First-principles data

HSE12s predicts that Cd₂SnSiAs₄ (I-42m) (remark: without LO-TO splitting) has a highest zone-center phonon frequency of 405 cm-1.
MACE-MPA-0+D3(BJ) (machine-learned potential) predicts that Sb₄Te₄SeS (P2/m) has a shear modulus (Hill average) of 17.74 GPa, a Young's modulus (Hill average) of 44.83 GPa, a Poisson's ratio (Hill average) of 0.264, a longitudinal speed of sound in a polycrystal of 2.975 km/s, a transverse speed of sound in a polycrystal of 1.686 km/s and an elastic Debye temperature of 180.6 K.
GGA-PBEsol predicts that SrPbS2O8 (P-3m1) (on the lattice of SrCaS2O8) has a lowest optical phonon at the zone centre (negative if imaginary) of -77.98 cm⁻¹.
HISS predicts that CaAgP (P6₃/mmc) has a volume of 21.0 Å³/atom. As measured, CaAgP (P-62m) has a volume of 19.93 Å³/atom (diffraction).
HSE06 hybrid DFT gives Ba2FeGa (R3m) a net magnetic moment of 0.00 μB/atom.
WC predicts that ordered HfIn₀.₅Ga₀.₅ (P4/mmm) (remark: doubtful) has a mean Fermi velocity of 4.270 10⁵ m/s.
r2SCAN meta-GGA predicts that Rb₂CuBr₃Cl (Amm2) (in the unit cell of Rb₂AgBr₃Cl) has a largest spin moment on one atom of 0.499 μB.
AM05 predicts that Hf₅Cr (Cmmm) (in the unit cell of Ti₅Cr) has a computed band gap of 0.00 eV.
PET-MAD-S 1.6 (machine-learned potential) predicts that sodium aluminum molybdate (P-3m1) has a volume of 13.9 Å³/atom. When NaAlMo2O8 (C2/c) is measured, the volume is 14.07 Å³/atom (diffraction).
DFT-LDA gives MgB (R-3m) a density of states within about 0.2 eV of the Fermi level of 0.226 states/eV per atom, a mean Fermi velocity of 7.023 10⁵ m/s, a Drude plasma energy (mean over directions) of 5.765 eV, a Drude plasma energy (in the basal plane) of 6.206 eV, a Drude plasma energy (along c) of 4.761 eV and a resistivity times mean free path, ρλ (mean over directions) of 12.85 10⁻¹⁶ Ω m².
TASK gives KRbCdZn₂Se₄ (Cm) a mean electron effective mass of 0.35 m_e.
GGA-PBEsol gives C15 LaCo2 (Fd-3m) a formation energy of -0.06 eV/atom.